First-principles data

PET-OMAD-S (machine-learned potential) predicts that HfN₂OZr (space group I4mm) has a volume of 17.2 A^3/atom.
rMS-RPBEl predicts that AgIrLa₂ (space group P4/mmm) has a volume of 24.7 A^3/atom.
rVV10 gives BrGaI₂ (space group C2/m) a volume of 39.5 A^3/atom.
SevenNet-0+D3(BJ) (machine-learned potential) predicts that As₃Ba₄BiO₁₀ (space group P1) has a volume of 17.9 A^3/atom.
WC gives C₄Ta₃Ti (space group Pmmm) a volume of 10.8 A^3/atom.
In the lab, AuIn2 (Fm-3m) shows a volume of 22.91 Å³/atom (diffraction). LAK predicts that AuIn₂ (space group P4/mmm) has a volume of 26.4 A^3/atom.
MS0 predicts that AgCaIn₂ (space group R3m) has a volume of 26.1 A^3/atom.
DFT-r2SCAN predicts that F₆IrKRb₂ (space group Fm3̄m) has a volume of 18.0 A^3/atom.
BEEF-vdW predicts that SSeW (space group R3m) (+1% biaxial strain in the (0001) plane) has a volume of 21.3 A^3/atom.
SevenNet-0 (machine-learned potential) predicts that C₂NbVW₂ (space group Pm) has a volume of 12.7 A^3/atom.
B3LYP+SOC predicts that Au₈F₆S (space group R3̄) has a volume of 18.2 A^3/atom.
DFT (LDA) predicts that As₂SSe₂ (space group R3̄m) (-1.5% biaxial strain in the (0001) plane) has a volume of 20.5 A^3/atom.
MS-PBEl predicts that MgNScV₂ (space group P4/mmm) has a volume of 14.5 A^3/atom.
MACE-MPA-0 (machine-learned potential) predicts that AuGa₃La (space group I4mm) has a volume of 21.2 A^3/atom.
DFT-r2SCAN gives VWC (space group P31m) a volume of 11.6 A^3/atom.
DFT-r2SCAN predicts that LiCd2GaS4 (space group I-42m) has a volume of 22.7 A^3/atom.